Calculated properties

Cs2K3NaH4F2 (C2), (001) plane strained biaxially by +0.5% by GGA-PBEsol -> theoretical lowest direct band-gap energy E_dir 3.133 eV
Sc2InN3 (P-3m1) by evGW@r2SCAN -> theoretical lowest direct band-gap energy E_dir 3.724 eV
BSe (R-3m), +1.6% (0001) biaxial strain, out-of-plane dimension fixed by GW (G₀W₀@r2SCAN) (remark: doubtful: a control may not isolate what it is meant to, or may not be quite as described) -> theoretical lowest direct band-gap energy E_dir 4.024 eV
BaTa2O6 (P-31m), (11-20) plane strained biaxially by -3% by HSE -> theoretical lowest direct band-gap energy E_dir 6.084 eV; vs experimental value: unstrained BaTa2O6 (tetragonal, P4/mbm): band gap 3.8 eV
In2GaAl2N5 (I-4m2) by r²SCAN -> theoretical lowest direct band-gap energy E_dir 1.411 eV
ordered Ga0.25Al0.75N (P-43m), +1.5% (001) biaxial strain, out-of-plane dimension fixed by evGW0@r2SCAN -> theoretical lowest direct band-gap energy E_dir 4.944 eV; vs experimental value: Ga0.25Al0.75N (alloy, wurtzite, P63mc): band gap 5.25 eV (film, 300 K, deep-UV photoluminescence)
SrZrO2Te (P4mm) by HSE -> theoretical lowest direct band-gap energy E_dir 2.557 eV
Ga2Te5 (I4/m), uniaxial strain ∥ [001]: +2.4% by r²SCAN -> theoretical lowest direct band-gap energy E_dir 1.316 eV; vs experimental value: Ga2Te5 (I4/m): smallest direct gap 1.36 eV (film, optical absorption corrected for scattering)
Pb4GeSe2Te3 (R3m) by HSE -> theoretical lowest direct band-gap energy E_dir 0.844 eV
CsY2TlSe4 (P-6m2) by B3PW91 -> theoretical lowest direct band-gap energy E_dir 3.594 eV
AlN (F-43m), +3% biaxial strain in the (001) plane by GGA-PBEsol -> theoretical lowest direct band-gap energy E_dir 3.697 eV; vs experimental value: AlN (F-43m): smallest direct gap 5.93 eV (film, spectroscopic ellipsometry)
tetragonal YOF (P4/nmm), +1.5% shear strain between [110] and [001] by HSE -> theoretical lowest direct band-gap energy E_dir 6.881 eV; vs experimental value: unstrained YOF (R-3m): band gap 7.2 eV (powder)
Sc2H2IBr3 (P3m1) by SG4 -> theoretical lowest direct band-gap energy E_dir 2.238 eV
ordered Mg0.5Zn0.5O (P4/nmm), (001) plane strained biaxially by -1% by rSCAN -> theoretical lowest direct band-gap energy E_dir 3.787 eV; vs experimental value: Mg0.5Zn0.5O (alloy, P63mc): band gap 4.5 eV (film)
tetragonal Ag2CdI4 (I-42m), (100) plane strained biaxially by +2.4% by GFN1-xTB (tight binding) -> theoretical lowest direct band-gap energy E_dir 2.684 eV
Li3Ti3Ir3SnSi2 (Imm2), (100) plane strained biaxially by +2.25% by GGA-PBEsol -> theoretical lowest direct band-gap energy E_dir 1.003 eV